Simulation summary

[DFT (PBEsol)] LaY2In(100) slab (I-4m2, No. 119), 4.8 Å film: density of states within about 0.2 eV of the Fermi energy = 1.800 states/eV per atom
[DFT (r2SCAN)] MoSiGe (P3212): median of the optical transition energies = 2.662 eV, mixing energy relative to MoSi2 and MoGe2 in the P6222 structure = 32.34 meV/atom
[r2SCAN+rVV10] CaNi4Sn6 (I-42m, No. 121): density of states within about 0.4 eV of the Fermi energy = 0.496 states/eV per atom
[hybrid DFT (HSE06)] TlCuSe (P4/nmm), neutral Se vacancy, 24-atom cell: calculated maximum gap around the Fermi energy = 0.599 eV, calculated ε(lowest unoccupied) − ε(highest occupied) = 0.599 eV [expt.: TlCuSe (P4/nmm): band gap 0.56 eV (polycrystal, doped, Arrhenius fit of Hall carrier density)]
[DFT (PBEsol)] MnNi3Zn2(10-10) slab (P-3m1, No. 164), 7.0 Å film: density of states within about 0.2 eV of the Fermi energy = 0.578 states/eV per atom, spin polarization near EF = -15.90 %, largest atomic spin magnetic moment = 3.730 μ_B
[optPBE-vdW] TaNiGa(11-20) slab (P-6m2, No. 187), 4.1 Å film: density of states within about 0.2 eV of the Fermi energy = 0.972 states/eV per atom
[DFT (PBEsol)] SrPbCrReO6 (F-43m, No. 216) (remark: doubtful): net magnetization = 0.10 μ_B/atom
[DFT (r2SCAN)] chalcopyrite ZnSnAs2, platinum on the zinc site, 1 in 8 (remark: doubtful): energy of substitution = 0.99 eV